Simulation summary

Experimentally, LiPd2Sn (Fm-3m) has a = 6.264 Å (Heusler L21, 300 K, powder XRD). With GGA-PBE, we obtain for LiPd2Sn (Fm-3m) a lattice constant a of 6.352 Å, a density of 8.774 g/cm3, a mean NN distance of 2.750 Å and a shortest interatomic distance of 2.750 Å.
Calculations on RuRh (R-3m) with GGA-PBEsol yield a lattice constant a of 2.662 Å and a unit-cell parameter c of 13.11 Å.
With GGA-PBEsol, we obtain for MgZnO2 (Pmn2_1) a lattice constant a of 3.268 Å, a lattice parameter b of 5.607 Å and a unit-cell parameter c of 5.175 Å.
Calculations on cadmium substituting for sodium in NaLaO2 (I4_1/amd) (1 in every 8 substituted) with GGA-PBE yield a lattice constant a of 4.818 Å, a unit-cell parameter c of 11.68 Å, an average bond length at the dopant site (4 nearest neighbors) of 2.517 Å and a ΔV/V (per-atom volumes) of 1.279 %.
Calculations on CsRbO6Cl2 (R3m) with GGA-PBE yield a lattice constant a of 6.248 Å and a unit-cell parameter c of 18.76 Å.
With GGA-PBEsol, we obtain for Ni substituting for Pt (site 3 of 3) in Pt3PdSi4 (Pm) (under +1% of biaxial strain in the (010) plane (on the ordered crystal's own axes), 8.33% Ni) a lattice constant a of 5.631 Å, a lattice parameter b of 3.485 Å, a unit-cell parameter c of 6.018 Å, an average bond length at the dopant site (10 nearest neighbors) of 2.602 Å and a ΔV/V (per-atom volumes) of -1.084 %.
With GGA-PBEsol, we obtain for nitrogen substituting for carbon (site 1 of 2) in 4H-SiC (1 in every 16 substituted) a lattice constant a of 3.078 Å, a unit-cell parameter c of 10.04 Å, an average bond length at the dopant site (4 nearest neighbors) of 1.915 Å and a ΔV/V (per-atom volumes) of -0.568 %.
With PBE+D3(BJ), we obtain for HfSnSe3Te (Cm) a lattice constant a of 14.16 Å, a lattice parameter b of 3.742 Å, a unit-cell parameter c of 6.891 Å, a density of 6.852 g/cm3, a mean NN distance of 2.721 Å and a β angle of the conventional unit cell of 118.6 deg.
With GGA-PBE, we obtain for germanium substituting for aluminum in Ti4AlN3 (P6_3/mmc) (doped with 16.7% germanium) a lattice constant a of 2.994 Å, a unit-cell parameter c of 23.40 Å, an average bond length at the dopant site (12 nearest neighbors) of 2.895 Å and a ΔV/V (per-atom volumes) of -0.307 %.
With GGA-PBE, we obtain for ZrTiN2 (R-3m) a lattice constant a of 3.140 Å, a unit-cell parameter c of 15.30 Å, a density of 6.372 g/cm3, a mean NN distance of 2.194 Å and a shortest interatomic distance of 2.170 Å.
With GGA-PBEsol, we obtain for PdPtTe2 (R3m) a lattice constant a of 3.989 Å, a unit-cell parameter c of 19.45 Å, a density of 10.35 g/cm3, a mean NN distance of 2.615 Å and a shortest interatomic distance of 2.614 Å.
Calculations on a (001) film of ThN (about 13 Å thick) with GGA-PBEsol yield a lattice constant a of 3.623 Å, a mean NN distance of 2.486 Å and a thickness excluding van der Waals radii of 10.14 Å.
In experiments on SrPtSi (P213), a = 6.499 Å (single crystal, 293 K, single-crystal X-ray diffraction). With GGA-PBE, we obtain for SrPtSi (P2_13) a lattice constant a of 6.556 Å.
Experiment gives HfSi2 (Cmcm) a = 3.672, b = 14.57, c = 3.641 Å (diffraction, on the paper's own axes) and a density of 7.98 g/cm³ (theoretical density). With GGA-PBE, we obtain for C49 HfSi2 (Cmcm) a lattice constant a of 3.682 Å, a lattice parameter b of 14.60 Å, a unit-cell parameter c of 3.658 Å, a density of 7.927 g/cm3, a mean NN distance of 2.571 Å and a shortest interatomic distance of 2.417 Å.
With GGA-PBEsol, we obtain for Bi substituting for W in TiWN2 (P-6m2) (1 in 9) a lattice constant a of 2.883 Å, a unit-cell parameter c of 5.574 Å, an average bond length at the dopant site (6 nearest neighbors) of 2.365 Å and a ΔV/V (per-atom volumes) of 2.996 %.
In experiments on BiSbSe2Te (R3m), a = 4.16, c = 29.41 Å (powder XRD of crushed crystals). Calculations on BiSbSe2Te (R3m) with PBE+D3(BJ) yield a lattice constant a of 4.166 Å, a unit-cell parameter c of 28.72 Å, a density of 7.114 g/cm3, a mean NN distance of 2.903 Å and a mean interlayer distance of 9.573 Å.
When KSbO3 (R-3) is measured, a = 5.361, c = 18.211 Å (diffraction). With GGA-PBE, we obtain for KSbO3 (R-3) a lattice constant a of 5.482 Å, a unit-cell parameter c of 18.58 Å, a density of 4.302 g/cm3, a mean NN distance of 2.146 Å and a mean separation ⟨d⟩ between antimony and its 6 closest neighbors of 2.039 Å.
Calculations on BiNbTe4 (Imma) with GGA-PBEsol yield a lattice constant a of 7.477 Å, a lattice parameter b of 8.709 Å, a unit-cell parameter c of 11.89 Å, a density of 6.967 g/cm3, a mean NN distance of 2.835 Å and a shortest interatomic distance of 2.788 Å.
Calculations on Ni substituting for Fe (site 1 of 2) in Fe6GaBi (P-6m2) (1 in 18) with GGA-PBEsol yield a lattice constant a of 5.307 Å, a unit-cell parameter c of 4.228 Å, an average bond length at the dopant site (12 nearest neighbors) of 2.624 Å and a ΔV/V (per-atom volumes) of -0.222 %.
Calculations on Sn substituting for Al in CuAlGe2P4 (I-4) (1 in 4) with GGA-PBE yield a lattice constant a of 5.504 Å, a unit-cell parameter c of 10.86 Å, an average bond length at the dopant site (4 nearest neighbors) of 2.563 Å and a ΔV/V (per-atom volumes) of 2.362 %.
With GGA-PBEsol, we obtain for TiTaC2 (R-3m) a lattice constant a of 3.098 Å, a unit-cell parameter c of 15.13 Å, a density of 10.02 g/cm3, a mean NN distance of 2.182 Å and a shortest interatomic distance of 2.175 Å.
With GGA-PBEsol, we obtain for boron substituting for silicon in CdSiCTe (P3m1) (1 in every 9 substituted) a lattice constant a of 3.830 Å, a unit-cell parameter c of 6.747 Å, a mean separation between the doped site and its nearest neighbour (NN) of 1.436 Å and a ΔV/V (per-atom volumes) of -1.371 %.
Calculations on a sheet of InS with r²SCAN yield a lattice constant a of 3.880 Å and a thickness excluding van der Waals radii of 5.140 Å.
With PBE+D3(BJ), we obtain for scandium substituting for zirconium in HfZr2Se6 (P-3m1) (1 in every 8 substituted) a lattice constant a of 3.734 Å, a unit-cell parameter c of 17.93 Å, an average bond length at the dopant site (6 nearest neighbors) of 2.678 Å and a ΔV/V (per-atom volumes) of -1.151 %.
Calculations on gallium substituting for germanium in A15 Nb3Ge (doped with 12.5% gallium) with r²SCAN yield a lattice constant a of 5.146 Å, an average bond length at the dopant site (12 nearest neighbors) of 2.894 Å and a ΔV/V (per-atom volumes) of 0.087 %.
Calculations on a (100) film of Pt2GeSi (~10 Å thick ({110} of the parent tetragonal lattice)) with GGA-PBEsol yield a lattice constant a of 4.905 Å, a lattice parameter b of 5.003 Å, a mean NN distance of 2.448 Å and a thickness excluding van der Waals radii of 7.656 Å.
Calculations on oxygen substituting for nitrogen (3-fold site) in Sr6GaN5 (P6_3/mcm) (1 in every 10 substituted) with r²SCAN yield a lattice constant a of 6.655 Å, a unit-cell parameter c of 13.04 Å, a mean separation between the doped site and its nearest neighbour (NN) of 1.936 Å and a ΔV/V (per-atom volumes) of 0.013 %.
With GGA-PBEsol, we obtain for CoNiGeSi (Pmc2_1) a lattice constant a of 3.218 Å, a lattice parameter b of 5.814 Å, a unit-cell parameter c of 5.228 Å, a density of 7.413 g/cm3, a mean NN distance of 2.281 Å and a shortest interatomic distance of 2.268 Å.
With GGA-PBE, we obtain for InSc2GaN4 (I-4m2) a lattice constant a of 4.571 Å, a unit-cell parameter c of 8.846 Å, a density of 5.939 g/cm3, a mean NN distance of 2.182 Å and a mean separation ⟨d⟩ between indium and its 6 closest neighbors of 2.279 Å.
Calculations on B3 MgSe with GGA-PBEsol yield a lattice constant a of 5.937 Å.
Calculations on GeSi5N8 (I-4) with GGA-PBEsol yield a lattice constant a of 6.502 Å and a unit-cell parameter c of 6.548 Å.
Calculations on zinc substituting for lithium in LiMnAs (P4/nmm) (1 in every 8 substituted) with GGA-PBEsol yield a lattice constant a of 4.065 Å, a unit-cell parameter c of 5.995 Å, an average bond length at the dopant site (10 nearest neighbors) of 2.774 Å and a ΔV/V (per-atom volumes) of -0.556 %.